Simulation summary

## monoclinic In<sub>2</sub>Al<sub>2</sub>PSb<sub>2</sub>As in C2, no. 5
PET-OMAD-S (machine-learned potential) results
lowest optical phonon at the zone centre (negative if imaginary): 53.48 cm⁻¹

## aluminum trichloride (AlCl3) in R-3c
DFT (PBEsol) results
highest zone-centre vibration of the computed cell: 365.8 cm⁻¹

## MgPb2I6 in C2/m, -1.5% uniaxial strain along [010]
HSE06+D3(BJ) results
calculated band gap: 3.05 eV

## tetragonal Ti<sub>2</sub>TaIn in P4/mmm, no. 123
DFT (PBEsol) results
phonon-limited resistivity at 300 K: 33.2 μΩ cm

## monoclinic Tl<sub>2</sub>BaCd<sub>2</sub>O<sub>4</sub> in C2/m, no. 12
HSE06 hybrid DFT results
calculated smallest direct gap: 2.197 eV

## Y6BiO12 in R-3, -2.4% uniaxial strain along [0001], other dimensions held
HISS results
calculated band gap: 0.00 eV

## ordered Mg0.25Hg0.75Se0.25S0.25Te0.5 in Pm, no. 6
mBJ results
calculated smallest direct gap: 0.539 eV

## Sr4ZnCdP2As2 in Pm
r2SCAN+D3(BJ) results
remark: doubtful
mean electron mass: 0.16 m_e

## tetragonal ZnAgAl<sub>2</sub> in P4/mmm, no. 123
r2SCAN meta-GGA results
remark: doubtful
mean Fermi velocity: 11.23 10⁵ m/s

## orthorhombic HfPdGe in Pnma, no. 62, lattice parameters set to HfPdSi values
r2SCAN meta-GGA results
mean distance to the nearest neighbour: 2.556 Å
mean distance from the Ge site to its 9 nearest neighbours: 2.651 Å

## tetragonal Hf<sub>2</sub>ZrIn in P4/mmm, no. 123
HISS results
density of states within about 0.2 eV of the Fermi level: 0.573 states/eV per atom
mean Fermi velocity: 3.754 10⁵ m/s

## rhombohedral SrIrCuZn in R3m, no. 160, -1.5% uniaxial deformation along [1-100]
PBEsol+SOC results
density of states within about 0.2 eV of the Fermi level: 0.445 states/eV per atom
mean Fermi velocity: 4.448 10⁵ m/s

## Ca2Zn3CdGa2Al2 in C2
DFT (PBEsol) results
density of states within about 0.4 eV of the Fermi level: 0.339 states/eV per atom
shear modulus (Hill average): 32.51 GPa
Young's modulus (Hill average): 83.37 GPa
highest zone-centre vibration of the computed cell: 281.1 cm⁻¹
energy of mixing from CaZn2GaAl and CaCd2GaAl in the Imm2 structure: 12.56 meV/atom
Poisson's ratio (Hill average): 0.282

## trigonal CoPdAu<sub>2</sub>In in P3m1, no. 156
DFT (PBEsol) results
remark: not the ground state
density of states within about 0.2 eV of the Fermi level: 1.087 states/eV per atom
spin polarisation near the Fermi level: -66.98 %
shear modulus (Hill average): 18.78 GPa
Young's modulus (Hill average): 53.81 GPa
elastic constant C11: 164.1 GPa
elastic constant C12: 133.7 GPa

## alpha-quartz SiO2 in P3221
RS-DDH results
calculated smallest direct gap: 10.45 eV
measured: SiO2 (P42/mnm): optical gap 8.75 eV (single crystal, 290 K, optical absorption threshold)

## Zn4SSe2Te in Pmm2
HISS results
calculated smallest direct gap: 2.477 eV